Calculations on ordered Ta₀.₅Nb₀.₅P [No. 44] (ε_biax = +2.4% in the (010) plane) with PBE yield an atomic volume of 16.4 Å^3/atom. Calculations on fcc Mo with MACE-MPA-0 (machine-learned potential) yield an atomic volume of 16.3 Å^3/atom. In the lab, Mo (Im-3m) shows a volume of 15.58 Å³/atom (diffraction).